First-principles data

CoSnTh (No. 189) by r²SCAN+rVV10 → magnetic moment per atom 0.00 μ_B/atom
B4MnTi3 (No. 47) by r²SCAN+DMFT at 600 K with a fixed double counting, paramagnetic, with an assumed rate for phonons (remark: with mostly assumed scattering) → DMFT resistivity at 600 K 56 μΩ-cm, Seebeck coefficient S at T = 600 K from dynamical mean-field theory -19.6 μV K⁻¹
GaGe3La2Pd4 (No. 115) by r²SCAN, for the best-conducting or the mean polarisation (remark: above a zero of ε1 at 3.01 eV that is too damped to count) → first plasmon energy Ep (best-conducting or mean polarisation) 13.01 eV
Pb4SnTe5 (No. 166) by HSE06 → calculated band gap 0.92 eV [measured: Pb0.8Sn0.2Te (alloy, Fm-3m): band gap 0.21 eV (300 K, p-type, electrolyte contact, near-surface region, capacitance-voltage extrapolation)]
CdTi (No. 129) by PBEsol → volume 18.2 Å³ per atom [measured: volume 18.88 Å³/atom (diffraction)]
melilite-type Ca2CoO7Si2 by r²SCAN+U, for one domain at 0 K → absolute value of the piezoelectric charge constant d33 along the c axis 0.0 pC/N
C15 HfNi2 (No. 227) by r2SCAN → shear modulus G 95 GPa, Young modulus 245 GPa
BiO4Y (No. 14) by r2SCAN → formation energy per atom -2.21 eV atom⁻¹
CuGaMgTe3 (No. 8) by r²SCAN+rVV10 → volume 29.0 Å³ per atom
In5Ir (No. 140) by r²SCAN, with independent particles → film k at 248 nm 2.84, Re(ñ) of the film at 248 nm 1.20
BaDy4O8Ra (No. 26) by PBE0 (remark: 4f levels left out) → calculated minimum direct energy gap 5.55 eV, calculated electronic band gap Eg with SOC included 5.50 eV
C2Nb2Zr (No. 71) by anisotropic Eliashberg theory in r²SCAN → superconducting transition temperature from anisotropic Eliashberg theory in r2SCAN, including any correction for spin-orbit coupling 0.0 K